DFT results

α-AlH₃ by PBEsol -> V/N 8.0 Å3/atom; vs lab value: AlH3 (Pnnm): volume = 9.52 Å³/atom (293 K, diffraction)
InGa₄AlAs₆ in Pmm2 by GFN1-xTB (tight binding) -> V/N 23.8 Å3/atom
MgPd₅Cd₂ in I4/mmm by HSE06 -> V/N 16.2 Å3/atom
Ga2TeSe2 in P1 by r²SCAN -> V/N 27.6 Å3/atom; vs lab value: Ga2TeSe2 (I41md): volume = 28.26 Å³/atom (diffraction)
TaW₃S₇Te in P3m1 by r²SCAN+D3(BJ) -> V/N 19.1 Å3/atom
VZn₃ in P6₃/mmc by r²SCAN -> V/N 14.1 Å3/atom; vs lab value: VZn3 (Pm-3m): volume = 14.24 Å³/atom (diffraction)
Zr₂Ti₄TaMoGe₄ in I4mm by N12 -> V/N 16.4 Å3/atom
Co2NiIr2Al5 in P1, P1 order by r²SCAN -> V/N 12.3 Å3/atom
InGa₂NAsP in Pm by SevenNet-0 (machine-learned potential) -> V/N 20.2 Å3/atom
GdZrSb in I4/mmm by r²SCAN -> V/N 25.9 Å3/atom
ordered CsBa₀.₅Sr₀.₅TeF in P4mm, under 1.5 GPa by PET-OMAD-S (machine-learned potential) -> V/N 30.0 Å3/atom
ordered W₀.₇₅Mo₀.₂₅O₃ in I4mm, under 12 GPa by r²SCAN -> V/N 13.2 Å3/atom